rock-salt rubidium fluoride / PBE / compression modulus 25 GPa; vs experiment: bulk modulus 26.68 GPa (298 K, isothermal)
delafossite ScCuO2 in R-3m, +2.4% uniaxial strain along [0001], other dimensions held / PBEsol / calculated VBM–CBM gap 2.18 eV; vs experiment: unstrained ScCuO2 (3-layer polytype, R-3m): optical gap 3.88 eV (powder, UV-vis absorption spectra)
rhombohedral RhCo in R-3m, no. 166 / TPSS / magnetization M 1.15 Bohr magnetons per atom
orthorhombic SnGeSi$_{2}$O$_{8}$ in Immm, no. 71, uniaxial strain ε = +2% along [100] / LAK / direction-averaged hole mass m$_{h}$ (harmonic mean) 1.380 m_0 / strain energy 4.700 meV per atom / uniaxial tensile stress (negative in compression) 8.340 GPa
rhombohedral Sn$_{2}$CO in R-3m, no. 166 / SevenNet-l3i5 (machine-learned potential) / single-crystal elastic constant C44 6.35 GPa / ν$_{VRH}$ 0.435
monoclinic PdMnTe$_{2}$Se$_{2}$ in P2/m, no. 10 / r2SCAN / magnetization M 0.50 Bohr magnetons per atom
orthorhombic Ge$_{2}$SSe in Pmn2$_{1}$, no. 31, (010) in-plane biaxial strain of +3%, no out-of-plane cell relaxation / rev-vdW-DF2 (remark: doubtful) / direction-averaged hole mass m$_{h}$ (harmonic mean) 1.584 m_0
tetragonal TaVSe$_{5}$ in I4mm, no. 107, pressure: 0.5 GPa / MACE-MPA-0 (machine-learned potential) / average volume per atom 36.9 Å^3/atom
hexagonal tungsten monocarbide (WC) in P6$_{3}$mc, no. 186 / RPBE (remark: doubtful: it includes the strain energy of another functional's geometry) / E$_{form}$ 0.43 eV per atom; vs experiment: WC (α, P-6m2): formation enthalpy -9.67 kcal/mol (298.15 K)
Ti4AlN5 in R-3m, on the lattice of Sc4AlN5 / optB88-vdW / density of electronic states g(E) within roughly 0.2 eV on either side of the Fermi level 0.400 states/eV per atom
trigonal PtSeTe in P3m1, no. 156, uniaxial strain ε = -2.4% along [11-20] / PBEsol / length of lattice vector a 3.914 Å / cell length c 4.996 Å / volumetric mass density 10.23 g/cc / ⟨d$_{NN}$⟩ 2.586 Å / smallest first-neighbour distance of tellurium 2.636 Å / d$_{max}$ from Te to its first coordination shell 2.650 Å
cubic AuIn$_{2}$ in Fm-3m, no. 225, (001) in-plane biaxial strain of +1%, no out-of-plane cell relaxation / MACE-MPA-0 (machine-learned potential) / strain energy 1.737 meV per atom / average of the two in-plane principal stresses (tension taken as positive) 1.089 GPa
monoclinic HfMoV$_{2}$S$_{8}$ in P2/m, no. 10 / LDA / volumetric mass density 5.215 g/cc / ⟨d$_{NN}$⟩ 2.319 Å / length of lattice vector a 5.988 Å / b 3.216 Å / cell length c 10.46 Å / conventional-cell β 90.14 deg
monoclinic ZnHfO$_{3}$ in Cm, no. 8 / r2SCAN / average electron effective mass 0.39 m_0
orthorhombic ZrTi$_{2}$Zn$_{2}$Sn$_{2}$ in Fmmm, no. 69, (010)-plane biaxial strain: -3% / LDA (remark: doubtful: the average over energy may be far from the value at the Fermi level itself, and can even change the other way) / density of electronic states g(E) within roughly 0.2 eV on either side of the Fermi level 0.673 states/eV per atom
orthorhombic AuAlTeSe in Pmm2, no. 25 / PBE+D3(BJ) / E$_{form}$ -0.21 eV per atom